According to MACE-MPA-0 (machine-learned potential), KAlZr2O6 (P4/mmm) has a volume of 14.4 Å³/atom.
At the PET-OMat-S (machine-learned potential) level, ScGaN2 (R-3m) shows a volume of 10.7 Å³/atom.
At the DFT-PBE level, cubic InAgO (F-43m, #216) shows a volume of 17.3 Å³/atom.
At the DFT-PBEsol level, cubic LiIn<sub>2</sub>Sn (Fm-3m, #225) shows a volume of 24.1 Å³/atom.
At the DFT-PBE level, MgZnO2 (P3m1) (-1% biaxial strain in the (0001) plane) shows a volume of 12.2 Å³/atom.
At the PET-OMat-S+D3(BJ) (machine-learned potential) level, t-zirconium(IV) oxide shows a volume of 11.3 Å³/atom. In experiments on it, the volume is 11.13 Å³/atom (diffraction).
According to DFT-PBEsol, tetragonal Cu<sub>2</sub>CdTiS<sub>4</sub> (I-42m, #121) (-1.5% biaxial strain in the (110) plane) has a volume of 19.2 Å³/atom.
According to PET-MAD-S 1.6 (machine-learned potential), orthorhombic Nb<sub>3</sub>WO<sub>8</sub> (Immm, #71) (at 5 GPa) has a volume of 11.3 Å³/atom.